Calculated properties

Calculations on Co$_3$RhO [Pm$\bar{3}$m] with DFT (PBEsol) yield a volume per atom of 11 Å³ per atom.
Measurements on unstrained Ta2O5 (Pmmm) find a volume of 12.73 Å³/atom (diffraction). Calculations on B-Ta$_2$O$_5$ (+0.75% uniaxial strain along [100]) with HSE06 hybrid DFT yield a volume per atom of 12 Å³ per atom.
With SevenNet-0 (machine-learned potential), we obtain for InNi$_2$Co$_2$U [Pm] a volume per atom of 14 Å³ per atom.
Calculations on C$_2$HgN$_2$Se$_2$ [Cmce] with vdW-DF-cx yield a volume per atom of 21 Å³ per atom.
When Nb3Ir (Pm-3n) is measured, the volume is 16.89 Å³/atom (diffraction). With LAK, we obtain for Nb3Ir [Pm-3n] a volume per atom of 18 Å³ per atom.
Calculations on RuAl2 [Fm-3m] with SCAN yield a volume per atom of 16 Å³ per atom.
With GFN1-xTB (tight binding), we obtain for Al$_3$Ga$_3$InAs$_7$ [R3m] a volume per atom of 23 Å³ per atom.
Calculations on Ni2AgSn [Ama2] (at 4 GPa) with DFT (PBEsol) yield a volume per atom of 14 Å³ per atom.
With r2SCAN+D3(BJ)-ATM, we obtain for Pd8Sn3 [C2/m] (+1.5% uniaxial strain along [100]) a volume per atom of 16 Å³ per atom.
Experimentally, unstrained BaFeO3 (R3m) has a volume of 13.08 Å³/atom (293 K, diffraction). Calculations on cubic BaFeO3 [Pm-3m] (+1.2% uniaxial strain along [001]) with r2SCAN meta-GGA yield a volume per atom of 12 Å³ per atom.
With r2SCAN meta-GGA, we obtain for SnTiCa$_2$O$_6$ [Fm$\bar{3}$m] a volume per atom of 12 Å³ per atom.
Calculations on Br$_3$F [Cmc2$_1$] (at 2 GPa) with r2SCAN+D3(BJ) yield a volume per atom of 24 Å³ per atom.
With GFN1-xTB (tight binding), we obtain for Nb$_9$Ti [P4/mmm] a volume per atom of 19 Å³ per atom.
Calculations on Ga$_5$N$_4$Sb [R3m] (-0.5% biaxial strain in the (0001) plane) with rev-vdW-DF2 yield a volume per atom of 15 Å³ per atom.
With r2SCAN meta-GGA, we obtain for Cu$_6$Ta$_7$ [R$\bar{3}$m] a volume per atom of 15 Å³ per atom.
Calculations on ordered Hg$_{0.125}$Zn$_{0.875}$S$_{0.75}$Se$_{0.25}$ [P3m1] with PBEsol+D3(BJ) yield a volume per atom of 20 Å³ per atom.
With SevenNet-l3i5 (machine-learned potential), we obtain for Ni$_2$Pt$_3$Fe [P1] (Cm order) a volume per atom of 14 Å³ per atom.
With r2SCAN meta-GGA, we obtain for Sn$_2$Ge$_{11}$Si [R3m] a volume per atom of 24 Å³ per atom.
Experimentally, FeB (Pnma) at ambient pressure has a volume of 8.23 Å³/atom (300 K, diffraction). With DFT (PBEsol), we obtain for FeB [I4$_1$/amd] (at 10 GPa) a volume per atom of 8 Å³ per atom.
As measured, unstrained GaCuS2 (I-42d) has a volume of 18.75 Å³/atom (diffraction). Calculations on chalcopyrite GaCuS$_2$ [I$\bar{4}$2d] (-3% uniaxial strain along [110]) with DFT (PBEsol) yield a volume per atom of 18 Å³ per atom.
In the lab, AuTi3 (Pm-3m) shows a volume of 17.83 Å³/atom (diffraction). Calculations on L12 AuTi$_3$ with BLYP yield a volume per atom of 18 Å³ per atom.
Calculations on Al$_4$FeCo$_3$ [P4/mmm] with MACE-MPA-0 (machine-learned potential) yield a volume per atom of 12 Å³ per atom.
Calculations on Cu$_2$RhIrMo$_4$ [P4/mmm] (-3% biaxial strain in the (001) plane) with GAM yield a volume per atom of 14 Å³ per atom.
With DFT (PBEsol), we obtain for AlTiB$_4$ [P6/mmm] (+3% biaxial strain in the (11-20) plane) a volume per atom of 9 Å³ per atom.